Computed values

Q: What does SG4 give for LaMg (Cmcm, no. 63)?
A: The average volume per atom is 29.9 Å³ per atom.
In the lab, LaMg (Pm-3m) shows a volume of 31.29 Å³/atom (diffraction).

Q: What does rev-vdW-DF2 give for Y4ZnSi3 (P4/mmm)?
A: The average DOS within approximately ±0.2 eV of the Fermi level is 0.793 states/eV per atom.

Task: estimate the GGA-PBEsol result for B4PAsSb2 (Amm2, no. 38) ((010) in-plane biaxial strain of +1.5%).
Answer: computed E_gap 0.53 eV

Q: What does GLLB-SC give for HgTl2F2 (I4/mmm, no. 139)?
A: The computed E_gap is 2.39 eV.

Task: estimate the HSE result for HfZr3Pd2 (P4mm, no. 99) (under 2 GPa) (remark: without LO-TO splitting).
Answer: highest Γ-point phonon frequency 236 cm-1

Q: What does HSE give for PbZrO3 (Ima2)?
A: The ρ_calc is 7.489 g cm⁻³, the mean nearest-neighbour distance is 2.125 Å, the a-axis length is 5.526 Å, the cell length b is 9.986 Å, the c lattice constant is 5.568 Å and the Zr-site bond length averaged over the 6 nearest neighbours is 2.106 Å.
Experiment gives PbZrO3 (Pbam) a density of 8.3 g/cm³.

Task: estimate the HSE result for D022 VNi3 ((001) biaxial strain, ε_∥ = +1.5%, ε_⊥ = 0).
Answer: frequency of the lowest Γ-point optical mode (negative values denote imaginary frequencies) 179.8 cm-1

Task: estimate the HSE result for BaSrAg2S2Se (Cm).
Answer: computed minimum direct band gap 1.967 eV

Task: estimate the SevenNet-l3i5 (machine-learned potential) result for KSrP (F-43m, no. 216).
Answer: shear modulus (VRH average) 11.49 GPa, Hill Young's modulus E_H 30.12 GPa, C11 49.66 GPa, C12 14.98 GPa, C44 8.67 GPa and Poisson's ratio (Voigt–Reuss–Hill average) 0.311

Q: What does GGA-PBEsol give for Nb2Pd3 (Immm) (-3% uniaxial strain along [010]) (remark: without LO-TO splitting)?
A: The highest Γ-point phonon frequency is 218 cm-1.

Q: What does rVV10 give for Ag2WS4 (I-42m, no. 121)?
A: The frequency of the lowest Γ-point optical mode (negative values denote imaginary frequencies) is 41.77 cm-1.

Task: estimate the PET-OMat-S (machine-learned potential) result for MnCN2 (R-3m, no. 166).
Answer: enthalpy of formation -0.10 eV atom⁻¹